First-principles data

In experiments on NaNO2 (Imm2), the optical gap is 3.14 eV (293.15 K, optical absorption edge). We ran HSE06 on NaNO2 (sodium nitrite) (space group #38) and found that its computed Eg is 3.37 eV.
We ran HSE06 on intermetallic ZnRh2In (space group #225) (same cell size and shape as FeRh2In) and found that its computed Eg is 0.00 eV.
When La2PtGe3 (lanthanum platinum germanide) (space group #25) is calculated with HSE06, the computed Eg is 0.00 eV.
When Rb2BiIO6 (space group Fm-3m) (on the lattice of K2BiIO6) is calculated with GW (G0W0@HSE06), the computed Eg is 3.07 eV.
Experimentally, unstrained VSi2 (P6222) has a band gap of 0 eV (a metal, no gap). When VSi2 (vanadium disilicide) (space group #70) ((100) plane strained biaxially by -1%) is calculated with HSE06, the computed Eg is 0.00 eV.
When Al2PAs (space group #160) ((0001) plane strained biaxially by +0.75%) is calculated with PBEsol, the computed Eg is 1.30 eV.
When Sc5Ga3N8 (scandium gallium nitride) (space group #47) (same cell size and shape as Sc5In3N8) is calculated with r2SCAN0, the computed Eg is 2.86 eV.
We ran HSE06 on In5P2As2Sb (space group #119) and found that its computed Eg is 0.50 eV.
We ran LDA on AgAlSiS4 (space group #82) ((001) biaxial strain, ε∥ = +1%, ε⊥ = 0) and found that its computed Eg is 2.71 eV.
We ran PBEsol+DMFT on Hf2ZrCrN2 (hafnium zirconium chromium nitride) (space group #38) and found that its computed Eg is 0.00 eV.
When Sn2Cd3SSe4 (space group #44) is calculated with r2SCANh, the computed Eg is 2.43 eV.
We ran M05 on AuIrSe2 (gold iridium selenide) (space group #166) and found that its computed Eg is 2.87 eV.
We ran HSE06 on Ag3SbO4 (space group P-43n) (+2% uniaxial strain along [110], other dimensions held) (remark: doubtful) and found that its computed Eg is 0.81 eV.
When WV5N3 (tungsten vanadium nitride) (space group #156) is calculated with HSE06, the computed Eg is 0.00 eV.
We ran HSE06 on CuInAl3GaO8 (space group #160) and found that its computed Eg is 1.46 eV.
When Li2LuAlO4 (space group I-42m) is calculated with HSE06, the computed Eg is 6.54 eV.
We ran HSE06 on SrSc2Te4 (strontium scandium telluride) (space group #10) and found that its computed Eg is 0.96 eV.
We ran MN15 on MgAl2GeN4 (space group #121) ((100) biaxial strain, ε∥ = +3%, ε⊥ = 0) and found that its computed Eg is 5.89 eV.
When KLaSn2O6 (potassium lanthanum tin oxide) (space group #12) (same cell size and shape as KLaTi2O6) is calculated with DD-r2SCANH+SOC, the computed Eg is 6.16 eV.
We ran r2SCAN on LiLuNiSn (space group F-43m) (+1% biaxial strain in the (001) plane) and found that its computed Eg is 0.44 eV.
We ran DSH on gittinsite (CaZrSi2O7) and found that its computed Eg is 8.62 eV.
We ran RS-DDH on Ag3In2GaO6 (space group C2/m) and found that its computed Eg is 2.00 eV.
When K3AuC4N4 (space group #161) is calculated with r2SCAN+SOC, the computed Eg is 4.70 eV.
We ran MGGAC on K2NaPO4 (space group I-4) and found that its computed Eg is 5.32 eV.